Simulation summary

Q: What does r²SCAN+D3(BJ) give for a neutral Sb vacancy (site 3 of 3) in BiSb3Te6 in Cm (30-atom cell)?
A: The N(E) within ~0.4 eV of EF is 0.201 states/eV per atom.

Q: What does PET-MAD-S 1.6 (machine-learned potential) give for the (100) surface plane of TiZrSi2 in P21/m, No. 11 (10.3-Å-thick slab)?
A: The specific surface energy is 1.90 J/m^2.

Q: What does PBEsol give for substitutional Al on the Ga site (AlGa) (site 1 of 2) in Ga2InScO6 in R3, No. 146 (substituted fraction x = 1/8)?
A: The ΔE_sub is -2.85 eV.

Task: estimate the PBE result for the (11-20) surface plane of Bi2GaIn in P3m1, No. 156 (7.0-Å-thick slab).
Answer: avg. NN distance rNN 2.823 angstrom, film thickness (nucleus to nucleus) 5.346 angstrom and separation of the closest pair of atoms 2.764 angstrom

Task: estimate the HSEsol result for the (110) surface plane of thorium chloride in I41/amd, No. 141 (9.0-Å-thick slab).
Answer: ionization energy 9.14 eV

Task: estimate the LDA result for the (100) surface of Ti3CN2 in C2/m (13.5 Å film).
Answer: E_vac − EF 3.87 eV

Q: What does r2SCAN give for a neutral Se interstitial (Se_i) in ZnMgSe2 in R-3m, No. 166 (28-atom supercell, elemental reference states)?
A: The formation enthalpy is 1.83 eV.

Task: estimate the r²SCAN+D3(BJ) result for a nanosheet of TiHfS2Se2 in P2/m, No. 10 (1 monolayer).
Answer: electron affinity χ 5.51 eV

Task: estimate the PBE result for chromium orthoniobate in I41md, No. 109.
Answer: largest single-site spin moment (m_max) 2.941 μB

Task: estimate the PBE result for the (100) surface plane of Ta6C5Si in C2/m, No. 12 (14.6-Å-thick slab).
Answer: specific surface energy 3.18 J/m^2

Task: estimate the PBE result for the (010) surface plane of MoWNb2 in Cmmm, No. 65 (6.8-Å-thick slab).
Answer: N(E) within ~0.2 eV of EF 1.074 states/eV per atom

Q: What does vdW-DF-cx give for substitutional Ta on the Zr site (TaZr) in t-zirconium(IV) oxide (substituted fraction x = 1/8)?
A: The M_tot per cell is 0.907 μB and the largest single-site spin moment (m_max) is 0.569 μB.

Q: What does LDA give for the (11-20) surface of CaFI in P63/mmc (8.3 Å film)?
A: The calculated lowest direct bandgap is 3.717 eV.

In the lab, bulk BaZrO3 (cubic perovskite, Pm-3m) shows a smallest direct gap of 4.86 eV (UV-visible transmittance).
Task: estimate the PBE0@PBE result for the (100) surface plane of barium zirconium oxide in I4/mcm, No. 140 (9.0-Å-thick slab).
Answer: calculated lowest direct bandgap 6.122 eV

Task: estimate the LDA result for a neutral H interstitial in orthorhombic OsB2 in Pmmn (24-atom cell, B-rich) (remark: doubtful: it includes the strain energy of another functional's geometry).
Answer: formation enthalpy 1.25 eV

Q: What does PBEsol give for Sn3Si5 in P-43m, No. 215?
A: The effective mass of electrons is 0.16 m_e.